Computed values

compound, space group, system, measured, functional, remark, result
tetragonal LiCu3, I4/mmm, (2 1 3) surface plane, -, r2SCAN meta-GGA, -, surface energy 1.32 J m-2
orthorhombic Ti5P3, Pnma, -, -, r2SCAN meta-GGA, -, formation energy from the elements -1.22 eV/atom
Sc15MgC8, P3m1, -, -, r2SCAN meta-GGA, -, average volume per atom 18.0 A^3/atom
PtSiSb, Pbca, -, -, a fit to the RPA's screening (on r²SCAN's bands), -, inverse screening length μ 1.33 Å⁻¹
ludwigite-type Ni2AlO2(BO3), -, -, -, r²SCAN+U, -, B0 205 GPa
triclinic MnTe7S8O32, P1, -, -, HSE06 hybrid DFT, -, theoretical band gap with SOC 1.92 eV; ρ_calc 3.90 g cm⁻³; energy above the convex hull of competing phases 156 meV/atom
β-MoO3, P21/c, -, MoO3 (Pnma): volume = 12.69 Å³/atom (diffraction), r²SCAN+U, -, average volume per atom 13.2 A^3/atom
orthorhombic La4Sn5Si2, Pmm2, -, -, r2SCAN meta-GGA, -, average volume per atom 28.4 A^3/atom
cubic Ca6PbO8, Fm-3m, -, -, HSE06 hybrid DFT, -, theoretical minimum direct band gap 3.56 eV; theoretical band gap with SOC 3.46 eV; ρ_calc 4.34 g cm⁻³; energy above the convex hull of competing phases 14 meV/atom
hexagonal ScWSi, P-62m, (10-11) surface plane, -, DFT-LDA, -, WF 4.19 eV
pyrochlore Y2Hf2O7, -, -, -, GW (G0W0 from r²SCAN), -, theoretical bandgap energy 5.40 eV
brownmillerite Sr2In2O5, Ima2, (011) surface, -, r²SCAN+rVV10, -, surface energy 1.34 J m-2
SrPr2O4, Pnma, -, -, HSE06 hybrid DFT, 4f levels left out, theoretical minimum direct band gap 4.66 eV; theoretical band gap with SOC 4.63 eV
orthorhombic BaRhIn2, Cmcm, -, -, r2SCAN meta-GGA, -, surface energy of the most stable facet and termination 0.29 J m-2; electron work function for the energetically most favorable surface orientation and termination 2.08 eV
Li2LaCu9, P4/mbm, -, -, r2SCAN meta-GGA, -, average volume per atom 14.1 A^3/atom
monoclinic Sc6N5, C2/m, Be_i center, -, r2SCAN meta-GGA, -, binding energy of a single interstitial Be atom -3.34 eV; volume change on inserting one Be atom 9.6 Å³; Δμ_tot of the cell upon incorporation of a single Be atom 1.21 Bohr magnetons